Simulation summary

| Crystal | Space group | Case | Functional | Result | experiment |
|---|---|---|---|---|---|
| 21R-SiC | R3m | +1.5% uniaxial strain along [0001] | GFN1-xTB (tight binding) | electron effective mass 0.58 m₀ | unstrained SiC (α, wurtzite, P63mc): electron mass = 0.6 m_e |
| S4Se2V3 | P-3m1, #164 | - | PBE+D3(BJ) | lattice parameter a 3.201 Å; cell parameter along the c axis 17.25 Å; ρ 4.763 g/cm3; mean nearest-neighbour (NN) spacing 2.368 Å; minimum first-shell distance around V 2.328 Å; maximum first-shell V–neighbour separation r_max 2.476 Å | - |
| antifluorite Br6K2Os | - | - | PBEsol | electronic DOS in a window of about ±0.2 eV centered on the Fermi energy 0.520 states/eV per atom; spin polarisation in the vicinity of the Fermi level -95.80 %; largest local magnetic moment (spin contribution) 1.154 μ_B | - |
| CaMg2Sb2 | P-3m1 | - | GW (G0W0@LDA) | theoretical min. direct gap 1.944 eV | - |
| Mo2SSe3 | - | sheet, +2.25% biaxial strain in its plane | HSE06@PBE | theoretical bandgap energy 1.9 eV | - |
| CdSnO3 | C2/m | - | r2SCAN | cell volume per atom 14 Å^3/atom | - |
| H2Sr | Fm-3m, #225 | - | PBE | cell volume per atom 17 Å^3/atom | H2Sr (Pnma): volume = 14.93 Å³/atom (293 K, diffraction) |
| rutile-type O2Zr | P4_2/mnm, #136 | - | PBE | ρ 5.218 g/cm3; mean nearest-neighbour (NN) spacing 2.115 Å; lattice parameter a 4.902 Å; cell parameter along the c axis 3.264 Å; mean Zr-site bond distance (CN = 6) 2.117 Å | O2Zr (baddeleyite, P21/c): density = 5.89 g/cm³ |
| zinc-blende GaSb | F-43m | +1% biaxial strain in the (001) plane | RPBE+D3 | cell volume per atom 30 Å^3/atom | - |
| InNbO4 | Cmmm, #65 | - | GW (G0W0@LDA) | theoretical min. direct gap 3.478 eV | - |
| MgGeN2 | R3m | - | PBE | c44 53.45 GPa; Poisson's ratio (Voigt–Reuss–Hill average) 0.273; longitudinal acoustic velocity (polycrystalline average) 7.240 km/s; speed of sound (shear waves, polycrystal) 4.046 km/s; Debye characteristic temperature from elastic data 580.8 K | - |
| HfTi5N6 | P-6m2 | - | PBEsol | ρ 7.153 g/cm3; mean nearest-neighbour (NN) spacing 2.128 Å; lattice parameter a 2.956 Å; cell parameter along the c axis 15.39 Å; mean Ti-site bond distance (CN = 6) 2.123 Å | - |
| ordered Mg0.5Zn0.5O | C2/m, #12 | at 10 GPa | PBE0@PBE | theoretical bandgap energy 5.2 eV | Mg0.5Zn0.5O (alloy, P63mc): band gap = 4.5 eV (film) |
| Ga2N5Y3 | R-3m, #166 | - | PBE | ρ 6.183 g/cm3; mean nearest-neighbour (NN) spacing 2.323 Å; lattice parameter a 3.334 Å; cell parameter along the c axis 39.85 Å; mean Y-site bond distance (CN = 6) 2.394 Å | - |
| ordered AlSe0.5S0.5 | Pmn2_1, #31 | -1.6% uniaxial strain along [100] | PBE | lattice parameter a 3.685 Å; unit-cell edge length b 9.349 Å; cell parameter along the c axis 5.838 Å; ρ 2.724 g/cm3; mean nearest-neighbour (NN) spacing 2.373 Å; minimum first-shell distance around Se 2.441 Å | - |
| ordered Sn0.25Si0.75C | Cm, #8 | - | PBEsol | lattice parameter a 11.86 Å; unit-cell edge length b 3.190 Å; cell parameter along the c axis 5.544 Å; ρ 4.479 g/cm3; mean nearest-neighbour (NN) spacing 1.916 Å; β (conventional cell) 117.5 degrees | - |